DFT results

PBE predicts that tetragonal TiNbO4 (I-4m2) has a magnetization M of 0.12 μB/atom.
HSEsol gives a carbon dopant on a nitrogen site (site 2 of 2) in a sheet of ScNbN2Br2 (25% C doping) (remark: doubtful) a calculated width of the largest electronic gap close to E_F of 0.595 eV, a total magnetic moment per cell of 0.333 μB and a maximum site-projected spin moment of 0.128 μB.
PBEsol gives tetragonal IrCoNiAl3 (P4mm) a N(E) within ~0.4 eV of E_F of 0.397 states/eV per atom, a degree of spin polarisation around E_F of 9.41 %, a shear modulus (VRH average) of 102.6 GPa, an E_VRH of 263.0 GPa, a second-order elastic constant C11 of 306.4 GPa and a second-order elastic constant C12 of 139.9 GPa.
PBE+D3 predicts that an ultrathin sheet of rhombohedral Sb2S3 (R-3m) (3L) has an ionization potential (IP) of 5.71 eV.
HSEsol gives a (1 0 0)-oriented surface of tetragonal Bi2O2Se (I4/mmm) (film 7.7 angstroms in thickness) an EA of 3.32 eV.
r²SCAN gives a neutral zirconium vacancy defect in tetragonal ordered Hf0.25Zr0.5Ti0.25O2 (I-42m) (supercell size: 24 atoms) an average outward movement of the atoms coordinating the defect site of 0.213 Å and a maximum displacement of a host atom from its unrelaxed position of 0.307 Å.
Experimentally, SnS1.25Se0.75 (alloy, P-3m1) has an optical gap of 1.71 eV (300 K, piezoreflectance). r2SCAN+rVV10 gives Sn4S5Se3 (P3m1) a calculated width of the largest electronic gap close to E_F of 0.558 eV and a calculated E_gap (HOMO-LUMO) of 0.558 eV.
MACE-MPA-0 (machine-learned potential) gives triclinic CaMgGe4O10 (P1) a shear modulus (VRH average) of 70.05 GPa, an E_VRH of 178.1 GPa, a maximum zone-centre phonon frequency ω_max of the modelled cell of 795.3 1/cm, a Poisson's ratio (Hill) of 0.271, a longitudinal wave velocity of the polycrystalline aggregate of 6.901 km/s and an isotropic aggregate V_S of 3.865 km/s.
HSE06 predicts that an aluminum dopant on an indium site (site 2 of 3) in trigonal In6As5N (P31m) (1 out of 18) has a calculated width of the largest electronic gap close to E_F of 0.246 eV and a calculated E_gap (HOMO-LUMO) of 0.246 eV.
RPBE predicts that a (1 0 0)-oriented surface of tetragonal CaPd2As2 (I4/mmm) (film 8.7 angstroms in thickness) (remark: doubtful) has a N(E) within ~0.2 eV of E_F of 0.436 states/eV per atom.
PBE+rVV10L+U predicts that orthorhombic ordered CrTa0.5Nb0.5O4 (Imm2) (remark: doubtful) has an electron effective mass of 1.57 m₀.
SevenNet-0 (machine-learned potential) gives a (11-20)-oriented surface of hexagonal Ba2PtAuAs2 (P-6m2) (film 6.7 angstroms in thickness) a surface energy γ of 0.53 J m⁻².
PBEsol gives a (11-20)-oriented surface of rhombohedral ordered PbS0.5Se0.5 (R-3m) (film 4.3 angstroms in thickness) a surface energy γ of 0.26 J m⁻².
PBE predicts that monoclinic Ag4GeCS6 (Cm) has an electron effective mass of 0.52 m₀.
SevenNet-0+D3(BJ) (machine-learned potential) gives a neutral potassium vacancy defect (site 2 of 2) in trigonal K4PtGeF12 (P-3m1) (36-site supercell, all Δμ = 0 relative to the elemental phases) a ΔE_f of 5.57 eV.
PBE predicts that a (0 1 0)-oriented surface of monoclinic Ag3Zn (C2/m) (film 8.5 angstroms in thickness) has a N(E) within ~0.2 eV of E_F of 0.318 states/eV per atom.